{"formula": "LiFeN", "sg": "P63mc", "case": "-1.5% uniaxial strain along [0001]", "xc": "DFT-PBEsol", "atomic volume [Å³ per atom]": 10.3}
{"formula": "ZnIn2TiN4", "sg": "P-6m2", "xc": "PET-OMat-S (machine-learned potential)", "atomic volume [Å³ per atom]": 13.6}
{"formula": "orthorhombic magnesium tungsten oxide", "sg": "Cmcm, no. 63", "xc": "SevenNet-0 (machine-learned potential)", "atomic volume [Å³ per atom]": 14.0, "observed": "MgWO4 (P2/c): volume = 10.98 Å³/atom (diffraction)"}
{"formula": "monoclinic bismuth disulfide", "sg": "C2/m, no. 12", "case": "uniaxially strained by +1.6% along [100]", "xc": "MACE-MPA-0+D3(BJ) (machine-learned potential)", "atomic volume [Å³ per atom]": 23.2}
{"formula": "NaAg2PS4", "sg": "I-42m", "case": "-3.6% uniaxial strain along [001]", "xc": "MACE-MPA-0 (machine-learned potential)", "atomic volume [Å³ per atom]": 22.7}
{"formula": "trigonal GeSSe", "sg": "P3m1, no. 156", "case": "-2.4% biaxial strain parallel to (0001)", "xc": "PBE+D3(BJ)", "atomic volume [Å³ per atom]": 20.1}
{"formula": "hexagonal ScPbAsI2", "sg": "P-6m2, no. 187", "xc": "optB88-vdW", "atomic volume [Å³ per atom]": 41.7}
{"formula": "tetragonal ordered AlP0.6As0.4", "sg": "I-4m2, no. 119", "xc": "GFN1-xTB (tight binding)", "atomic volume [Å³ per atom]": 21.5}
{"formula": "tetragonal ScGaAl2P4", "sg": "P4/mmm, no. 123", "xc": "GFN1-xTB (tight binding)", "atomic volume [Å³ per atom]": 17.1}
{"formula": "tetragonal ZrNbO4", "sg": "P-4m2, no. 115", "case": "-1.5% biaxial strain parallel to (001)", "xc": "DFT-r2SCAN", "atomic volume [Å³ per atom]": 10.7}
{"formula": "tetragonal ordered Zr0.75Ti0.25O2", "sg": "P-4m2, no. 115", "case": "at 6 GPa", "xc": "rigid-ion Morse (force field)", "remark": "doubtful", "atomic volume [Å³ per atom]": 10.6}
{"formula": "wurtzite indium(III) nitride", "case": "uniaxially strained by +0.8% along [0001]", "xc": "SevenNet-0 (machine-learned potential)", "atomic volume [Å³ per atom]": 16.1, "observed": "unstrained InN (P63mc): volume = 15.39 Å³/atom (diffraction)"}
{"formula": "rhombohedral ordered AlP0.5Sb0.5", "sg": "R3m, no. 160", "case": "-0.8% biaxial strain parallel to (0001)", "xc": "DFT-PBE", "atomic volume [Å³ per atom]": 25.1}
{"formula": "ZrTiSi4", "sg": "Amm2", "xc": "DFT-PBE", "atomic volume [Å³ per atom]": 15.6}
{"formula": "monoclinic ordered Sn0.875Si0.125", "sg": "Cm, no. 8", "xc": "DFT-PBE", "atomic volume [Å³ per atom]": 34.8}
{"formula": "WZrS4", "sg": "P-6m2", "xc": "PBE+rVV10L", "atomic volume [Å³ per atom]": 20.3}